{"formula": "(100)-oriented Hg1 Mg2 surface", "sg": "Pnma, #62", "case": "d_slab = 6.1 Å", "xc": "LDA", "surface energy γ [J m⁻²]": 1.01}
{"formula": "(11-20)-oriented O3-NaCoO2 surface", "case": "d_slab = 8.7 Å", "xc": "MACE-MPA-0 (machine-learned potential)", "surface energy γ [J m⁻²]": 0.97}
{"formula": "(110)-oriented zinc-blende GaN surface", "sg": "F-43m, #216", "case": "d_slab = 9.6 Å", "experimental value": "bulk GaN (zinc-blende, F-43m): band gap 3.27 eV (approximate value)", "xc": "PBE0@PBE", "theoretical smallest direct gap [eV]": 3.514}
{"formula": "orthorhombic YMnO3", "sg": "Pnma", "case": "(100) surface, 5.6 Å film", "xc": "PBEsol", "mean nearest-neighbor separation [angstrom]": 1.941, "slab thickness d between the centres of the outermost atoms [angstrom]": 4.494, "shortest interatomic distance d_min [angstrom]": 1.836}
{"formula": "Br2 Cl3 F5 Na8 Tl2", "sg": "Pm, #6", "xc": "LDA", "theoretical band gap Eg [eV]": 1.35}
{"formula": "Cs2 Pd2 Pt1 Se4", "sg": "Fmmm, #69", "xc": "MACE-MPA-0 (machine-learned potential)", "transverse elastic wave velocity in the polycrystal [km s⁻¹]": 1.098, "Debye temperature from elastic constants [K]": 117.3}
{"formula": "(001)-oriented cristobalite-type GeO2 surface", "sg": "P4_12_12, #92", "case": "d_slab = 18.0 Å", "experimental value": "bulk GeO2 (rutile, P42/mnm): band gap 4.68 eV (10 K, optical absorption)", "xc": "HSE06@PBE", "theoretical band gap Eg [eV]": 4.11}
{"formula": "hcp Al", "sg": "P6_3/mmc, #194", "xc": "AM05", "density of states within about 0.4 eV of the Fermi energy [states/eV per atom]": 0.420, "highest Γ-point phonon frequency of the simulation cell [cm-1]": 321.9}
{"formula": "Cd1 I2", "case": "2D slab, biaxial strain ε∥ = +2.25%", "xc": "PBEsol", "theoretical largest energy gap near the Fermi level [eV]": 2.526, "theoretical gap between the highest occupied and lowest unoccupied levels [eV]": 2.526}
{"formula": "(0001)-oriented C40 VSi2 surface", "sg": "P6_422, #181", "case": "d_slab = 8.4 Å", "xc": "PBEsol", "surface energy γ [J m⁻²]": 2.39}
{"formula": "(11-20)-oriented Al1 As1 In1 P1 surface", "sg": "R3m, #160", "case": "d_slab = 8.2 Å", "xc": "PBE", "mean nearest-neighbor separation [angstrom]": 2.451, "slab thickness d between the centres of the outermost atoms [angstrom]": 7.168, "shortest interatomic distance d_min [angstrom]": 2.365}
{"formula": "L10 NiMn", "sg": "P4/mmm", "experimental value": "volume 11.89 Å³/atom (diffraction)", "xc": "PBE", "average volume per atom [Å^3/atom]": 12.4}
{"formula": "ordered NiGe0.5Si0.5", "sg": "Pmm2, #25", "xc": "LDA", "remark": "without LO-TO splitting", "ω_max(Γ) [cm-1]": 383}
{"formula": "Mo1 Se2", "case": "2D slab", "xc": "HSE06", "theoretical largest energy gap near the Fermi level [eV]": 2.137, "theoretical gap between the highest occupied and lowest unoccupied levels [eV]": 2.137}
{"formula": "ordered Mo0.5W0.5Se2", "sg": "P-6m2, #187", "case": "neutral Se vacancy defect (VSe) (next to 3 Mo), 24-atom supercell", "experimental value": "Mo0.5W0.5Se2 (monolayer, P63/mmc): optical gap 1.57 eV (monolayer, 300 K, photoluminescence)", "xc": "HSEsol", "theoretical largest energy gap near the Fermi level [eV]": 0.646, "theoretical gap between the highest occupied and lowest unoccupied levels [eV]": 0.646}
{"formula": "beta-Ti3Au", "sg": "Pm-3n", "case": "Cu substituting for Au, 1 in 8", "xc": "PBEsol", "ΔE_sub [eV]": 1.37}